formula, space group, case, experiment, theory, volume [Å³/atom]
anatase HfO2, -, -1% biaxial strain parallel to (001), unstrained HfO2 (P21/c): volume 11.53 Å³/atom (diffraction), MACE-MPA-0+D3(BJ) (machine-learned potential), 13.9
ordered In0.5Al0.5N, "Cm, no. 8", uniaxially strained by -3% along [100], -, RPBE, 13.2
SrCaAsBr, "P4/mmm, no. 123", -, -, PET-MAD-S 1.6 (machine-learned potential), 29.4
CaFeB3O7, "Cmme, no. 67", -, -, PBE+U, 9.1
rock-salt CdS, -, -, CdS (F-43m): volume 24.81 Å³/atom (diffraction), PBEsol, 19.7
W3MoSe8, Pmm2, at 1.5 GPa, -, GFN1-xTB (tight binding), 18.5
HfTaC2 (hafnium tantalum carbide), "R-3m, no. 166", -, -, optB88-vdW, 11.8
HfCrFe2, P4/mmm, -3.6% uniaxial strain along [001], -, PBEsol, 12.5